DFT results

Pt2InSn [P-6m2] by PBEsol => volume per atom 20.0 Å^3/atom
Sr2MnFeO6 [P4/mmm] by r2SCAN+U => volume per atom 11.2 Å^3/atom
Ba2PrNbO6 [R-3] by r2SCAN => volume per atom 16.1 Å^3/atom; vs lab value: Ba2PrNbO6 (P21/c): volume = 15.77 Å³/atom (diffraction)
Th3Ni3Sb4 [I-43d] by r2SCAN+rVV10 => volume per atom 22.0 Å^3/atom
ThBeP2 [I-42d] by r2SCAN+rVV10 => volume per atom 18.8 Å^3/atom
Tm2BC2 [I4/mmm] by r2SCAN => volume per atom 13.6 Å^3/atom
Ba3PN [Pnma] by r2SCAN+rVV10 => volume per atom 28.7 Å^3/atom
Li2SeO4 [I-42d] by r2SCAN => volume per atom 11.6 Å^3/atom; vs lab value: Li2SeO4 (R-3): volume = 12.41 Å³/atom (diffraction)
Ge3SiO8 [P2_1/c] by r2SCAN => volume per atom 8.9 Å^3/atom
α-NaAlO2 by r2SCAN => volume per atom 9.4 Å^3/atom
BiSCl [R-3m] by r2SCAN+rVV10 => volume per atom 26.1 Å^3/atom; vs lab value: BiSCl (Pnma): volume = 25.33 Å³/atom (diffraction)
Sr2AlSbO6 [Fm-3m] by r2SCAN => volume per atom 11.7 Å^3/atom
TiV2Fe5Ge2 [R-3m] by r2SCAN => volume per atom 12.1 Å^3/atom
GaO(OH) [Cmc2_1] by r2SCAN => volume per atom 8.8 Å^3/atom; vs lab value: GaO(OH) (Pnma): volume = 8.22 Å³/atom (293 K, diffraction)
K2HfI6 [P-3] by rev-vdW-DF2 => volume per atom 41.1 Å^3/atom
InOF [Fddd] by r2SCAN+rVV10 => volume per atom 13.0 Å^3/atom; vs lab value: volume = 12.48 Å³/atom (diffraction)